First-principles data

Formula, Symmetry, Case, Method, Remark, Calculated bandgap [eV], expt.
Na₂CaOF₂, "P4/mmm, no. 123", +1% [001] uniaxial strain, PBE, -, 2.21, -
Bi2Te3, -, sheet, HSE06@PBE, -, 1.46, -
marcasite-type FeSe₂, "Pnnm, no. 58", +2.4% [010] uniaxial strain, GW (G0W0 from PBE), "doubtful: the k-points may have missed a band edge, or a crossing of bands", 0.52, unstrained FeSe2 (Pnnm): band gap = 0.9 eV
La2ScInO6, P21/c, -, r2SCANh, -, 5.85, -
Na₂TaNbO₆, "R3, no. 146", -, PBE0@PBE, "doubtful: the k-points may have missed a band edge, or a crossing of bands", 7.02, -
Cs₂IBr, "Fm-3m, no. 225", -, PBEsol0, -, 5.84, -
Ba₃ZrTi₂O₉, "Pmm2, no. 25", at a pressure of 6 GPa, optB88-vdW, -, 2.21, -
Pb₂ZnF₆, "Immm, no. 71", in the Sn₂ZnF₆ lattice, GLLB-SC, -, 6.48, -
Mg₂GeSiN₄, "Pc, no. 7", -, HSE06@PBE, -, 4.78, -
BaSr₂Ti₂SnO₉, "P3m1, no. 156", (11-20) in-plane biaxial strain of +1%, rSCAN, -, 2.81, -
Mg₂AlTaO₆, "Fm-3m, no. 225", -, r²SCAN, -, 2.49, -
MgZnTe₂, "R3m, no. 160", -, PBEsol, -, 1.31, -
Sr4Sb2O, I4/mmm, on the lattice of Ba4Sb2O, HSE06@PBE, -, 1.67, -
Al5InSb6, P31m, -, PBE, -, 0.81, -
PbZnS₂, "P3m1, no. 156", -, HSE06, -, 1.33, -
rhombohedral GeTe, -, -, RPBE, -, 0.64, band gap = 0.6 eV (distorted rock salt)
SrCdO₂, "R-3m, no. 166", in the SrCaO₂ lattice, RPBE, -, 1.91, -
BaSnZr₂O₆, "P4/mmm, no. 123", at a pressure of 4 GPa, HSE06@PBE, -, 4.30, -
KScTi₂O₆, "Amm2, no. 38", at a pressure of 10 GPa, TPSS, -, 2.56, -
InGaAlP₃, "P3m1, no. 156", -, RPBE, -, 1.02, -
MnCoSeTe, P3m1, +1% uniaxial strain along [0001], PBEsol, -, 0.00, -
InNi₃, "Cmmm, no. 65", in the PdNi₃ lattice, revTPSS, -, 0.00, "unstrained InNi3 (P63/mmc): band gap = 0 eV (a metal, no gap)"
GaAlTe₂, -, "2D sheet, both in-plane lattice constants changed by -1.6%", PBE+D3(BJ), -, 1.74, -
MgCdZn₂S₄, "P3m1, no. 156", (0001) in-plane biaxial strain of -1.5%, r²SCAN, -, 2.18, -
AlB₂As₃, "P-3m1, no. 164", at a pressure of 0.5 GPa, r²SCAN, -, 0.00, -
MgZn₂S₃, "Pmn2₁, no. 31", in the MgCd₂S₃ lattice, HSE06@PBE, -, 2.79, -
AuAl, "Pm-3m, no. 221", -, PBE, -, 0.00, "AuAl (monoclinic B31, P21/m): band gap = 0 eV (metallic, no gap)"
MgZn₂O₃, "P3m1, no. 156", -, LDA, -, 1.18, "MgZn2O3 (alloy, P63mc): band gap = 3.99 eV (film, optical transmission)"
t-HfO₂, -, -, HSE06, -, 6.33, HfO2 (phase not stated): band gap = 5.65 eV (300 K)
Y₂GaN₃, "P3m1, no. 156", -, HSE06, -, 1.98, -
MnI₂, "C2/m, no. 12", +3.6% [010] uniaxial strain, rev-vdW-DF2, -, 1.24, "MnI2 (P-3m1): band gap = 4.4 eV (film, 1 layer, scanning tunnelling microscopy and spectroscopy)"
B1 PbS, -, -, WC, -, 0.31, band gap = 0.41 eV (direct)